[vdW-DF3-opt2] trigonal Pb2Cu2ScCa in P-3m1, (0001) in-plane biaxial strain of +0.5%: average DOS within approximately ±0.2 eV of the Fermi level = 0.491 states/eV per atom, average in-plane stress (tensile positive) = 0.430 GPa
[B3PW91] orthorhombic HgBe3S2Se2 in Fmm2: volume = 18.3 Å3/atom
[r²SCAN] monoclinic lead zirconate in P2_1/m (remark: without LO-TO splitting): highest Γ-point phonon frequency = 651 cm-1
[mBEEF] cubic Zr3As4 in I-43d: average DOS within approximately ±0.4 eV of the Fermi level = 0.216 states/eV per atom
[HSE] Zr5V in C2/m: lowest zone-center optical phonon frequency (negative if imaginary) = -118.1 cm-1
[GGA-PBEsol] Cu3Ni in Fm-3m: lowest zone-center optical phonon frequency (negative if imaginary) = 191.8 cm-1
[TPSS] tetragonal ZnPd5Nb in P4/mmm: volume = 15.7 Å3/atom
[HSE] orthorhombic AlGa3N3Sb in Amm2: average DOS within approximately ±0.2 eV of the Fermi level = 0.125 states/eV per atom, modulus of rigidity (Hill average) = 57.49 GPa, Young's modulus E in the Hill approximation = 145.2 GPa, polycrystalline Poisson's ratio ν (Hill average) = 0.263, polycrystalline P-wave velocity = 5.612 km/s, isotropic aggregate VS = 3.183 km/s
[PBE0] CdHgZn2Te2Se2 in P2: bulk elastic modulus = 49 GPa
[HSE06@PBE] hexagonal SrKCO3F in P-6m2: calculated band-gap energy = 5.95 eV; vs lab value: optical gap = 6.36 eV (single crystal, UV transmission cut-off wavelength)
[HSE] tetragonal K2AsF5 in I4mm: volume = 17.9 Å3/atom
[r²SCAN] rhombohedral SbCoF6 in R-3: volume = 14.3 Å3/atom
[GGA-PBEsol] KAg3Se2 in P-3m1: volume = 28.3 Å3/atom; vs lab value: KAg3Se2 (C2/m): volume = 23.98 Å³/atom (diffraction)
[PET-MAD-S 1.6 (machine-learned potential)] tetragonal CuAuAl4 in I422: lowest zone-center optical phonon frequency (negative if imaginary) = 107.0 cm-1
[rVV10] rhombohedral zirconium disulfide in R-3m, (0001) in-plane biaxial strain of -1%: volume = 22.9 Å3/atom
[MS-PBEl] orthorhombic AgV5 in Cmmm: volume = 13.9 Å3/atom
[r²SCAN] hexagonal Au2Nb in P6/mmm, pressure: 12 GPa: cell parameter a = 4.577 Å, unit-cell parameter c = 2.698 Å, mass per unit volume = 16.52 g/cc, ⟨dNN⟩ = 2.661 Å; vs lab value: Au2Nb (P6/mmm) at ambient pressure: a = 4.61, c = 2.72 Å (diffraction)
[mTASK] thortveitite-type scandium pyrogermanate, (100) in-plane biaxial strain of -1.5%: calculated band-gap energy = 6.32 eV
[HSE] rhombohedral ordered Sc0.4Ga0.4Al0.2N in R3m, same cell size and shape as In2Ga2AlN5: calculated band-gap energy = 3.36 eV
[r²SCAN] orthorhombic ordered Ga0.625Al0.375Sb0.5As0.5 in Amm2, +1.5% [100] uniaxial strain: cell parameter a = 4.244 Å, cell parameter along the b axis = 16.71 Å, unit-cell parameter c = 11.76 Å, mass per unit volume = 4.844 g/cc, ⟨dNN⟩ = 2.535 Å, shortest Sb nearest-neighbour distance = 2.616 Å
[GW (G0W0 from PBE)] NaCdCl3 in Pm-3m: calculated band-gap energy = 3.76 eV
[HSE12s] tetragonal AlAuTi in I4mm: average DOS within approximately ±0.2 eV of the Fermi level = 0.424 states/eV per atom, mean Fermi speed = 5.493 10⁵ m/s
[HSEsol] orthorhombic Zr2S in Cmcm: calculated band-gap energy = 0.00 eV
[HSE] AuInS2 in Pmn21: calculated band-gap energy = 0.00 eV